DFT results

[r²SCAN] intermetallic CoRuCu10 in Cm, Imm2-ordered (remark: doubtful): atomic volume = 11.7 A^3/atom
[r²SCAN] BaLaNiRuO6 in I-4: max. atomic spin moment ms = 2.062 μ_B
[PET-MAD-S 1.6 (machine-learned potential)] Al6AsP5 in Cm, -2% uniaxial strain along [001]: atomic volume = 20.7 A^3/atom
[r²SCAN] B2 HfRu in Pm-3m: atomic volume = 16.8 A^3/atom; vs expt.: volume 16.77 Å³/atom (diffraction)
[r²SCAN] intermetallic Mn14CrCo in P4/mmm, at a pressure of 4 GPa: volumetric change = -1.274 %
[mBEEF] Sr3Pb3N2Bi2 in P-3m1, at a pressure of 3 GPa: calculated energy band gap = 0.00 eV
[PET-OMat-S (machine-learned potential)] intermetallic Ni2Cu4Al in R3m: atomic volume = 11.9 A^3/atom
[r²SCAN] CdNb2O6 (cadmium metaniobate) in C2/m, under biaxial strain of -1.2% in the (001) plane: longest Cd bond length in the first coordination shell = 2.372 Å, strain perpendicular to the (001) plane = 1.247 %
[PBEsol] intermetallic Ti2W5 in Fmmm, under biaxial strain of -0.75% in the (001) plane: DOS within ~0.2 eV of EF = 0.887 states/eV per atom, E_strain = 2.559 meV/atom, mean in-plane stress σ∥ (positive = tensile) = -3.365 GPa
[MACE-MPA-0 (machine-learned potential)] Mn2FePtNi2 in P4mm: second-order elastic constant C44 = 114.2 GPa, VRH Poisson's ratio = 0.335, polycrystalline longitudinal sound velocity = 4.834 km s⁻¹, aggregate shear-wave velocity VS = 2.407 km s⁻¹, Debye temperature from elastic wave velocities = 341.3 K
[r²SCAN] intermetallic Ag3Cu3Sn2 in R3m, at a pressure of 3 GPa: volumetric change = -2.666 %
[r²SCAN+rVV10] LiZrPdGa in P-43m: DOS within ~0.4 eV of EF = 0.258 states/eV per atom